crystal  symmetry  method  cell volume per atom [A^3/atom]  lab value
trigonal Al3Ba4BiKZn2  P3m1  DFT-r2SCAN  32.3  -
monoclinic AuCuH2Se2  P2/c  r²SCAN+D4  18.4  -
CuAu-ordered copper indium sulfide  P-4m2  r²SCAN+rVV10  20.9  CuInS2 (I-42d): volume 21.04 Å³/atom (diffraction)
LiYW2O8  I-4  DFT-r2SCAN  12.2  -